{"compound": "AuCu3Hg4", "space_group": "P4/mmm", "method": "SG4", "formation energy [eV per atom]": 0.1}
{"compound": "InGa3Se4Te2", "space_group": "Cm", "method": "HSE06", "lattice constant a [Å]": 13.26, "lattice constant b [Å]": 4.062, "lattice constant c [Å]": 11.95, "density [g/cm³]": 5.075, "mean distance to the nearest neighbour [Å]": 2.453, "β of the conventional cell [°]": 114.5}
{"compound": "AgCu2AsO4", "space_group": "Pmn21", "method": "PBEsol", "volume [Å³ per atom]": 12}
{"compound": "CsKAuCl", "space_group": "R3m", "method": "PET-MAD-S 1.6 (machine-learned potential)", "volume [Å³ per atom]": 39}
{"compound": "PdSn2", "space_group": "Fm-3m", "system": "uniaxially strained by -1.5% along [001]", "method": "HSE06", "theoretical band gap [eV]": 0.0, "observed": "unstrained PdSn2 (I41/acd): band gap = 0 eV (a metal, no gap)"}
{"compound": "MgPtCu2", "space_group": "P4/mmm", "method": "PET-OMat-S (machine-learned potential)", "volume [Å³ per atom]": 14}
{"compound": "BaYZn4", "space_group": "Immm", "method": "PBEsol", "bulk modulus [GPa]": 50}
{"compound": "In2CuGa3O6", "space_group": "C2/m", "system": "(001) biaxial strain, ε = +3%", "method": "r²SCAN+SOC", "density of states within about 0.4 eV of the Fermi level [states/eV per atom]": 0.200}
{"compound": "LiAgZnIn", "space_group": "F-43m", "method": "r²SCAN+SOC", "formation energy [eV per atom]": -0.2}
{"compound": "MgAu2SnTe4", "space_group": "I-4", "method": "SevenNet-l3i5 (machine-learned potential)", "remark": "without LO-TO splitting", "highest zone-center phonon [cm⁻¹]": 232}
{"compound": "In5GaAs2Bi4", "space_group": "C2", "method": "HSE06", "volume [Å³ per atom]": 34}
{"compound": "Al4P3As", "space_group": "Amm2", "system": "(010) biaxial strain, ε = -1.5%", "method": "PBEsol", "remark": "without LO-TO splitting", "highest zone-center phonon [cm⁻¹]": 438}